Task: estimate the r²SCAN+rVV10 result for the AgInS2(101) [I-42d]/CdSe(110) [F-43m] interface, fit 2.
Answer: interfacial work of separation 0.746 J m⁻², minimum distance across the interface d_min 2.52 Å and potential step due to the interface dipole 0.249 eV

Q: What does r²SCAN give for tetragonal Y3Pa4C10 (I4/mmm)?
A: The heat of formation is -0.44 eV per atom.

Q: What does r²SCAN+rVV10 with HSE06 band edges give for Pnma SrZnO2(100) on P63mc Al4SiC4(10-10)?
A: The hole barrier from the film into the substrate is -0.512 eV and the electron barrier from the substrate into the film is 1.41 eV.

Q: What does r²SCAN+rVV10 give for the HfO2(001) [P4_2/nmc]/SrN2O6(100) [Pa-3] interface?
A: The interfacial work of separation is 0.629 J m⁻², the minimum distance across the interface d_min is 2.41 Å and the potential step due to the interface dipole is -0.255 eV.

Task: estimate the HSE06 with spin–orbit coupling result for a Ge1−xSnx (x = 0.125)/Si1−xSnx (x = 0.125) heterostructure, pseudomorphic on Ge0.9Sn0.1(001).
Answer: electron barrier from the first layer into the second layer -0.335 eV, hole barrier from the first layer into the second layer 0.444 eV, theoretical band gap E_g of the first layer 0.280 eV and theoretical band gap E_g of the second layer 0.389 eV

Q: What does r²SCAN+rVV10 with HSE06 band edges give for the NaMgF3(010) [Pnma]/WO3(001) [P4/nmm] interface?
A: The hole barrier from the film into the substrate is -0.751 eV and the electron barrier from the substrate into the film is 7.19 eV.

Q: What does r²SCAN give for orthorhombic Bi2Re3O12 (Aea2)?
A: The density is 8.70 g/cm^3, the energy relative to the most stable decomposition products is 0 meV per atom, the atomisation energy per atom is 5.26 eV per atom and the electronic DOS g(E_F) is 0.12 per eV per atom.

Task: estimate the r²SCAN+rVV10 result for the PrMg2(100) [Fd-3m]/HgPo(100) [Fm-3m] interface.
Answer: interfacial work of separation 2.50 J m⁻², minimum distance across the interface d_min 2.92 Å and work function difference (film minus the substrate) -1.72 eV

Q: What does r²SCAN+rVV10 with HSE06 band edges give for the Rb2S(111) [Fm-3m]/Rb2Te(111) [Fm-3m] interface?
A: The hole barrier from the film into the substrate is -0.0317 eV and the electron barrier from the substrate into the film is 0.408 eV.

Q: What does r²SCAN+rVV10 give for the ScB12(100) [Fm-3m]/LiCl(100) [Fm-3m] interface?
A: The minimum distance across the interface d_min is 2.80 Å and the potential step due to the interface dipole is 0.563 eV.

Task: estimate the r²SCAN+rVV10 result for the CaBr2(010) [Pnnm]/SrAu2O4(112) [I4_1/a] interface.
Answer: interfacial work of separation 1.15 J m⁻², minimum distance across the interface d_min 2.13 Å and potential step due to the interface dipole 0.107 eV

Q: What does r²SCAN give for rhombohedral Ca2PbTiO6 (R3)?
A: The magnetic moment per atom is 0.00 μ_B/atom.

Q: What does HSE06 give for orthorhombic ZnIn2SnO6 (Ibca)?
A: The theoretical E_gap is 2.64 eV.

Task: estimate the r²SCAN+rVV10 result for the Au(100) [Fm-3m]/NaCl(100) [Fm-3m] interface (remark: this method failed a lab check: work of separation).
Answer: interfacial work of separation 0.432 J m⁻²

Q: What does r²SCAN+rVV10 with HSE06 band edges give for the MgAl2O4(110) [Fd-3m]/SrHfO3(001) [Pnma] interface?
A: The hole barrier from the film into the substrate is -0.290 eV and the electron barrier from the substrate into the film is 1.24 eV.

Q: What does r²SCAN+rVV10 with HSE06 band edges give for MoSTe on WSe2 (remark: this method failed a lab check: barrier for holes)?
A: The hole barrier from the bottom layer into the top layer is -0.438 eV.

Task: estimate the r²SCAN+rVV10 result for C2/m In2Si2O7(010) on Fm-3m PbTe(110).
Answer: interfacial work of separation 1.26 J m⁻², minimum distance across the interface d_min 2.26 Å and potential step due to the interface dipole -0.256 eV

Task: estimate the r²SCAN+rVV10 result for the Y5Si3(10-10) [P6_3/mcm]/BaZrO3(100) [Pm-3m] interface (remark: this method failed a lab check: work of separation).
Answer: interfacial work of separation 1.84 J m⁻²

Task: estimate the r²SCAN result for tetragonal ordered Ir2ZnGa0.5Al0.5 (P4/mmm).
Answer: mean atomic volume 13.5 Å³ per atom

Q: What does r²SCAN give for tetragonal iron monoaluminide (FeAl) (P4/mmm)?
A: The bulk elastic modulus is 110 GPa.
When FeAl (Pm-3m) is measured, the bulk modulus is 152 GPa.

Q: What does r²SCAN+rVV10 give for the HfSe2(0001) [P-3m1]/Al4C3(0001) [R-3m] interface, fit 2?
A: The interfacial work of separation is 0.391 J m⁻², the minimum distance across the interface d_min is 3.00 Å and the potential step due to the interface dipole is 0.964 eV.

Task: estimate the r²SCAN result for hexagonal TiTaWGeC2 (P6_3mc).
Answer: heat of formation -0.49 eV per atom

Q: What does r²SCAN give for the tetragonal TiIr5Si(001) surface (P4/mmm) (terminated at a different atomic plane)?
A: The surface formation energy is 2.40 J m⁻².

Q: What does r²SCAN+rVV10 give for Fd-3m MgCu2(110) on Pm-3m BaSnO3(110)?
A: The minimum distance across the interface d_min is 1.91 Å and the potential step due to the interface dipole is -0.499 eV.